First-principles data

Crystal; Space group; Case; Method; Calculated direct gap Eg,dir [eV]; experimental value
ferroelectric NaNO2(100); -; 7.1 Å film; HSE06@PBE; 4.590; bulk NaNO2 (Imm2): optical gap = 3.14 eV (293.15 K, optical absorption edge)
Tl2ClI; Amm2, #38; -; rev-vdW-DF2; 1.581; -
InSe; R3m, #160; sheet, 3 layers; GLLB-SC; 1.596; bulk InSe (rhombohedral, R3m): smallest direct gap = 1.35 eV
ZnSiN2; P3m1, #156; -; DFT (PBEsol); 0.768; -